Computed values

Within PBEsol, CeYAu4In2 in P4/mmm (remark: doubtful) is found to have a near-Fermi-level density of states (DOS, window half-width ≈ 0.2 eV) of 1.023 states/eV per atom and a maximum atom-resolved spin moment of 0.557 μB.
V3Co2Pt in P4/mmm was studied in MS-PBEl, where its cell volume per atom equals 12.3 A^3/atom.
Within SOGGA, CoPd2Ni4 in R3m is found to have a total magnetic moment per atom of 0.70 μB/atom.
MgLaAgGa2 in I-4m2 was studied in optB88-vdW, where its enthalpy of formation equals -0.47 eV per atom.
Within HISS, CrTa4NbB6 in P2/m (at the lattice parameters of CrTa4NbC6) is found to have a near-Fermi-level density of states (DOS, window half-width ≈ 0.4 eV) of 0.182 states/eV per atom.
C8H12S4 in P-1 (external pressure of 1.5 GPa) was studied in rVV10 (remark: doubtful), where its average electron effective mass equals 1.93 mₑ.
K2ZrTiO6 in Cm (ε_[100] = +1.6%, uniaxial) was studied in r2SCAN (remark: doubtful), where its hole effective mass (harmonic mean over directions) equals 4.687 mₑ.
Ti3Sn in Pmmn was studied in r2SCAN, where its near-Fermi-level density of states (DOS, window half-width ≈ 0.2 eV) equals 1.051 states/eV per atom.
TaPt2S4Te2 in C2/m was studied in BEEF-vdW, where its near-Fermi-level density of states (DOS, window half-width ≈ 0.2 eV) equals 0.631 states/eV per atom.
Li2C2N2SeS in P1 (P1 order with 56% unlike pairs) was studied in SevenNet-0 (machine-learned potential), where its enthalpy of formation equals -0.36 eV per atom.
ScTaN2O in P4mm was studied in LDA, where its lowest optical phonon frequency at Γ (imaginary shown as negative) equals 77.91 cm⁻¹.
Within PBEsol, NaLaIn2I6 in R3 (-4.5% [0001] uniaxial strain, lateral dimensions fixed) is found to have a hole effective mass (harmonic mean over directions) of 1.347 mₑ, an E(ε) − E(0) of 4.385 meV/atom and a uniaxial stress (tension positive) of -0.674 GPa.
Cu7Fe in I4/mmm was studied in optB88-vdW (remark: doubtful: it includes the strain energy of another functional's geometry), where its enthalpy of formation equals 0.12 eV per atom.
Al2SbBi in R-3m was studied in optB88-vdW, where its near-Fermi-level density of states (DOS, window half-width ≈ 0.2 eV) equals 0.535 states/eV per atom and its average vF equals 8.022 10⁵ m/s.
Within PET-OMat-S (machine-learned potential), MgLaNi2Bi2 in P-3m1 (remark: without LO-TO splitting) is found to have a highest Γ-point phonon frequency of 221 cm⁻¹.
La2CoAg in P2/m was studied in PET-OMat-S (machine-learned potential), where its cell volume per atom equals 24.8 A^3/atom.
Within PBEsol, TaMn4Au in F-43m is found to have a calculated bandgap energy of 0.00 eV.
CaCdCu4O6 in Pmm2 (+1% biaxial strain in the (001) plane, other dimensions held) was studied in revTPSS, where its near-Fermi-level density of states (DOS, window half-width ≈ 0.4 eV) equals 0.296 states/eV per atom.
Within PET-MAD-S 1.6 (machine-learned potential), Rb2CaMgSb2 in I4mm is found to have a speed of sound (shear waves, polycrystal) of 1.881 km s⁻¹ and a Debye temperature from elastic wave velocities of 185.9 K.
Ca3GeO5 in I4/mcm was studied in PBEsol, where its C13 equals 69.84 GPa, its C33 equals 179.2 GPa, its C44 equals 62.09 GPa, its polycrystalline Poisson's ratio ν (Hill average) equals 0.253, its polycrystalline longitudinal elastic wave velocity vl equals 6.529 km s⁻¹ and its speed of sound (shear waves, polycrystal) equals 3.753 km s⁻¹.
Within PET-MAD-S 1.6 (machine-learned potential), Ir4In3Sn3 in P2/m (remark: without LO-TO splitting) is found to have a highest Γ-point phonon frequency of 197 cm⁻¹.
Within HSE06, tetragonal diplatinum silicide is found to have a cell volume per atom of 15.3 A^3/atom. Measurements on Pt2Si (I4/mmm) find a volume of 15.49 Å³/atom (diffraction).
SiGe3N4O2 in P1 (+4.5% biaxial (001) strain at constant perpendicular cell length) was studied in HLE17, where its average electron effective mass equals 0.33 mₑ.
In2RuAlO6 in R-3 was studied in PBEsol, where its total magnetic moment per atom equals 0.10 μB/atom.